Computed values

[DFT (LDA)] polydymite (trinickel tetrasulfide): spin moment per Ni atom = 0.00 μB
[r2SCANh] Tl₂TeBr₆ [P4/mnc, No. 128]: calculated minimum direct energy gap = 3.00 eV; vs measured: optical gap 2.06 eV (optical)
[PBE+D3] tetragonal spinel zinc manganite: spin moment per Mn atom = 3.08 μB
[PET-OMat (a learned potential that was trained on PBE), at its own relaxed structure and not DFT's] yellow indium(I) chloride: mean atomic volume = 31.0 Å³ per atom; vs measured: volume 29.56 Å³/atom (diffraction)
[hybrid DFT (HSE06)] ZrBa₂S₄ [I4/mmm, No. 139]: mean atomic volume = 27.8 Å³ per atom
[r2SCAN+U with independent particles and HSE06's gap, where absorption reaches 1 per μm] inverse spinel cobalt gallate [Imma, No. 74], structure optimized with r2SCAN+U: calculated optical bandgap (Eg^opt) = 3.91 eV; vs measured: CoGa2O4 (spinel, Fd-3m): band gap 3.55 eV
[DFT (LDA)] Fe₁₄Y₂B [P4₂/mnm, No. 136]: longitudinal sound velocity = 6.43 km s⁻¹, transverse acoustic velocity = 3.58 km s⁻¹, ΘD = 527 K; vs measured: Debye temperature 429 K (298 K)
[r2SCAN+D3] BiVO₈Se₂ [P2₁/c, No. 14]: mean atomic volume = 13.6 Å³ per atom; vs measured: volume 13.71 Å³/atom (293 K, diffraction)
[HLE17] CsScSe₂O₆ [Pnma, No. 62], using the r²SCAN-relaxed structure: calculated band gap Eg = 4.56 eV; vs measured: optical gap 5.2 eV (298 K, UV-vis diffuse reflectance)
[MS2] Nb₂CAs MAX phase [P6₃/mmc, No. 194]: formation energy per atom = -0.71 eV/atom
[vdW-DF-cx] ReB4 [P63/mmc]: formation energy per atom = -0.20 eV/atom
[revPBE] MnSn2 [I4/mcm] (remark: in its own antiferromagnetic order): total magnetic moment per atom = 0.00 Bohr magnetons per atom
[BEEF-vdW, with its ensemble's spread] chromium(II) chloride [Pnnm, No. 58]: formation energy per atom = -1.18 eV/atom; vs measured: formation enthalpy -94.5 kcal/mol (orthorhombic, 298 K)
[revPBE] LiCrGe2O6 [P21/c]: total magnetic moment per atom = 0.30 Bohr magnetons per atom
[an optimally tuned hybrid with spin-orbit coupling] demicheleite-(Cl) (bismuth sulfochloride) [Pnma, No. 62], at the r2SCAN+rVV10 geometry: calculated band gap Eg = 2.11 eV; vs measured: band gap 1.9 eV (powder)
[r2SCAN+U] Cu₃Ba₂O₄Cl₂ [I4/mmm, No. 139]: formation energy per atom = -1.81 eV/atom
[CAM-B3LYP] Y3Ga5O12 [Ia-3d], on the r2SCAN structure: calculated band gap Eg = 8.53 eV; vs measured: optical gap 5.93 eV (8 K, host exciton peak)
[CAM-B3LYP] BGSe [Pc, No. 7], at the r2SCAN+rVV10 geometry: calculated minimum direct energy gap = 5.14 eV; vs measured: band gap 2.73 eV
[r2SCAN, Reuss's bound, as under hydrostatic pressure] gadolinium iron borate [R32, No. 155]: compression modulus = 173 GPa
[optB88-vdW] thallium [P6₃/mmc, No. 194]: G_iso = 6.21 GPa, polycrystalline Young's modulus E = 17.4 GPa, effective isotropic Poisson ratio = 0.404, second-order elastic constant C11 = 35.6 GPa, second-order elastic constant C12 = 28.2 GPa, second-order elastic constant C13 = 24.0 GPa; vs measured: shear modulus 2.8 GPa (hexagonal), Young's modulus 7.94 GPa (293 K, annealed), Poisson's ratio 0.454 (hcp), C11 40.8 GPa (single crystal, 300 K, ultrasonic pulse-echo), C12 35.4 GPa (hexagonal, single crystal, 298 K, adiabatic), C13 29 GPa (single crystal, 300 K, ultrasonic pulse-echo)
[PBE0] SnNb2O6 [C2/c]: calculated minimum direct energy gap = 3.50 eV
[DFT (LDA)] HgPt [P4/mmm, No. 123]: longitudinal sound velocity = 3.61 km s⁻¹, transverse acoustic velocity = 1.50 km s⁻¹, ΘD = 196 K; vs measured: HgPt (phase not stated): Debye temperature 206 K (from two-phase Hg63Pt37 sample, Mössbauer recoil-free fraction)
[revPBE] rocksalt sodium fluoride [Fm3̄m, No. 225]: G_iso = 25.8 GPa, polycrystalline Young's modulus E = 63.0 GPa, effective isotropic Poisson ratio = 0.221, second-order elastic constant C11 = 72.4 GPa, second-order elastic constant C12 = 20.4 GPa, second-order elastic constant C13 = 20.4 GPa; vs measured: shear modulus 31.4 GPa, Young's modulus 77 GPa (cubic, 293 K, polycrystal average from single-crystal data), Poisson's ratio 0.24 (cubic, polycrystal, 293 K), C11 97.3 GPa (298 K, ultrasonic pulse superposition), C12 23.8 GPa
[DFT (r2SCAN)] orthorhombic perovskite OsNaO₃: spin moment per Os atom = 1.06 μB; vs measured: ordered moment 1 μB (perovskite, for Os)